We ran DFT-PBEsol on InAl2Sb3 (P3m1) and found that its mean atomic volume is 30.7 Å³ per atom.
We ran DFT-r2SCAN on monoclinic MoTiS3 (P2_1/m) ((001) in-plane biaxial strain of -2.25%) and found that its mean atomic volume is 16.4 Å³ per atom.
We ran MACE-MPA-0+D3(BJ) (machine-learned potential) on orthorhombic TaScO4 (Cmmm) ((001) in-plane biaxial strain of -0.8%) and found that its mean atomic volume is 11.8 Å³ per atom.
When hcp Y (P63/mmc) (+2.4% biaxial strain in the (0001) plane) is calculated with DFT-r2SCAN, the mean atomic volume is 34.7 Å³ per atom. As measured, unstrained Y (P63/mmc) has a volume of 33.79 Å³/atom (diffraction).